According to r2SCAN meta-GGA, Ir5NpP2 (Immm) has an average volume per atom of 15.5 A^3/atom.

At the r²SCAN+U level, CaCrO8P2 (P-3) shows an average volume per atom of 11.3 A^3/atom.

At the r2SCAN meta-GGA level, Li2Na4O5Sn (I4mm) shows an average volume per atom of 11.5 A^3/atom.

According to r²SCAN+rVV10, CsLiZn2Br6 (C2/c) has an average volume per atom of 34.7 A^3/atom.

At the r2SCAN meta-GGA level, AgInSn (Ima2) shows an average volume per atom of 22.9 A^3/atom.

At the r²SCAN+rVV10 level, C10H16MoN6 (P-1) shows an average volume per atom of 8.4 A^3/atom.

In experiments on Al2O5Si (P-1), the volume is 9.14 Å³/atom (diffraction). At the r2SCAN meta-GGA level, Al2O5Si (Pm) shows an average volume per atom of 10.8 A^3/atom.

At the r2SCAN meta-GGA level, AlInPt2 (P6_3/mmc) shows an average volume per atom of 17.2 A^3/atom.

At the r2SCAN meta-GGA level, Al5Ca4 (P6_3/mmc) shows an average volume per atom of 25.2 A^3/atom.

According to r2SCAN meta-GGA, Au2GaPdSc4 (R-3m) has an average volume per atom of 18.9 A^3/atom.

According to r2SCAN meta-GGA, AgAuBaGa2 (Imm2) has an average volume per atom of 23.2 A^3/atom.

At the r2SCAN meta-GGA level, Zr6MoSb2 (P-62m) shows an average volume per atom of 22.0 A^3/atom.

According to r2SCAN meta-GGA, GaZrSbO6 (P42nm) has an average volume per atom of 11.5 A^3/atom.

According to r2SCAN meta-GGA, LaRh4Y (F-43m) has an average volume per atom of 18.2 A^3/atom.

At the r2SCAN meta-GGA level, LaPd2Sb2Zr (P-3m1) shows an average volume per atom of 22.7 A^3/atom.

At the r²SCAN+U level, Ba4Mn3PuO12 (C2/m) shows an average volume per atom of 14.0 A^3/atom.

At the r2SCAN meta-GGA level, Bi2MgO6Ti (P1) shows an average volume per atom of 13.7 A^3/atom.

According to r²SCAN+U, BiFeO6Sc2 (R3) has an average volume per atom of 12.3 A^3/atom.

According to r2SCAN meta-GGA, Al3ZnZr2 (P6_3/mmc) has an average volume per atom of 17.3 A^3/atom.

In the lab, CuHPO3·2H2O (P21/c) shows a volume of 9.02 Å³/atom (296 K, diffraction). At the r²SCAN+rVV10 level, CuHPO3·2H2O (P2_1/c) shows an average volume per atom of 8.7 A^3/atom.

According to r²SCAN+rVV10, SbTe4Y5 (I4/mmm) has an average volume per atom of 29.2 A^3/atom.

According to r²SCAN+rVV10, elpasolite BiBr6Cs2Na has an average volume per atom of 36.4 A^3/atom.

At the r2SCAN meta-GGA level, Sc2Cr2Ge2C (I4/mmm) shows an average volume per atom of 15.7 A^3/atom.

At the r²SCAN+U level, AgCr(SeO3)2 (Pna21) shows an average volume per atom of 13.8 A^3/atom.

At the r²SCAN+rVV10 level, Bi4SbY5 (Immm) shows an average volume per atom of 30.8 A^3/atom.

According to r2SCAN meta-GGA, B2Co3Nb2 (C2/m) has an average volume per atom of 10.9 A^3/atom.

At the r2SCAN meta-GGA level, NiPt4Rh3 (C2/m) shows an average volume per atom of 14.3 A^3/atom.

At the r2SCAN meta-GGA level, LaPt4Ge12 (Im-3) shows an average volume per atom of 19.1 A^3/atom.

According to r2SCAN meta-GGA, Ba2SrCu2 (P4/mbm) has an average volume per atom of 35.5 A^3/atom.

Experimentally, F3KSn (P-1) has a volume of 19.00 Å³/atom (293 K, diffraction). According to r2SCAN meta-GGA, F3KSn (P-1) has an average volume per atom of 18.6 A^3/atom.

In the lab, AsLiO3 (C2/c) shows a volume of 11.80 Å³/atom (diffraction). At the r2SCAN meta-GGA level, AsLiO3 (C2/c) shows an average volume per atom of 11.6 A^3/atom.

At the r2SCAN meta-GGA level, Ce2CoRu (Pmmn) shows an average volume per atom of 20.9 A^3/atom.